Computed values

Crystal, Symmetry, Method, Remark, Result, experiment
InBiP2S6, R3, DFT-r2SCAN, -, computed minimum direct energy gap 1.86 eV, -
P2S3, P21, DFT-HSE06, -, computed minimum direct energy gap 2.94 eV, -
Ba2Be2ZrO6, R-3m, DFT-HSE06, -, computed minimum direct energy gap 5.97 eV, -
Ti2BiNaO2F8, P1, r2SCANh, -, computed minimum direct energy gap 4.90 eV; density 4.25 g/cc, -
Ga4AsP3, P-43m, DFT-HSE06, -, computed minimum direct energy gap 1.94 eV; computed fundamental gap including spin–orbit effects 1.88 eV, "GaP0.75As0.25 (alloy, F-43m): band gap = 2.12 eV (300 K, indirect, single-crystal epitaxial film, optical measurement)"
cubic YOF, F-43m, DFT-r2SCAN, -, computed minimum direct energy gap 6.36 eV, YOF (R-3m): band gap = 7.2 eV (powder)
Ba2PN3, Cmce, DFT-HSE06, -, computed minimum direct energy gap 2.49 eV, -
Na3In2Hf4N8F, R-3m, DFT-HSE06, -, computed minimum direct energy gap 2.23 eV; density 7.94 g/cc; energy above the lowest-energy combination of other phases 94 meV/atom, -
arsenopyrite-type OsAsS, -, DFT-HSE06, -, computed minimum direct energy gap 2.28 eV; computed fundamental gap including spin–orbit effects 1.78 eV, "optical gap = 1.3 eV (298 K, approximate, diffuse reflectance)"
PrRbSe4, P4/nbm, DFT-HSE06, 4f levels left out, computed minimum direct energy gap 2.12 eV, -
MnLa2BaTeS4, I4/mcm, DFT-HSE06, -, computed minimum direct energy gap 1.67 eV, -
InAsF6, R-3, DFT-HSE06, -, computed minimum direct energy gap 4.69 eV; computed fundamental gap including spin–orbit effects 4.50 eV, -
AlYSi2O4N2, C2/c, DFT-HSE06, -, computed minimum direct energy gap 5.74 eV; computed fundamental gap including spin–orbit effects 5.59 eV, -
Al4CuBSe8, F-43m, DFT-HSE06, -, computed minimum direct energy gap 0.20 eV, -
NbAlO3, P-1, DFT-HSE06, -, computed minimum direct energy gap 1.30 eV, -
AgGe2P3, Cmc21, HSE06+D3, -, computed minimum direct energy gap 1.24 eV; density 4.74 g/cc; energy above the lowest-energy combination of other phases 161 meV/atom, -
Ti2HfO6, I41/amd, DFT-HSE06, -, computed minimum direct energy gap 3.83 eV, -
rock salt MgTe, -, DFT-HSE06, -, computed minimum direct energy gap 3.10 eV, MgTe (F-43m): band gap = 3.6 eV
Ti4Bi2Pb2O13, Imm2, r2SCANh, -, computed minimum direct energy gap 2.36 eV; computed fundamental gap including spin–orbit effects 1.62 eV; density 7.57 g/cc; energy above the lowest-energy combination of other phases 57 meV/atom, -
CuScS2, P3m1, r2SCANh, -, computed minimum direct energy gap 2.47 eV; density 3.94 g/cc; energy above the lowest-energy combination of other phases -28 meV/atom, smallest direct gap = 2.3 eV (optical absorption)
cubic RuO4, -, HSE06+D3, -, computed minimum direct energy gap 3.90 eV; density 3.54 g/cc; energy above the lowest-energy combination of other phases 268 meV/atom, RuO4 (orthorhombic): density = 3.29 g/cm³ (294 K)
TaLiN2, I-42d, DFT-HSE06, -, computed minimum direct energy gap 3.50 eV, -
AgLaTe2, P21/c, DFT-HSE06, -, computed minimum direct energy gap 1.37 eV; density 6.89 g/cc, -
HgCdI4, I-4, DFT (LDA), -, computed minimum direct energy gap 1.54 eV, -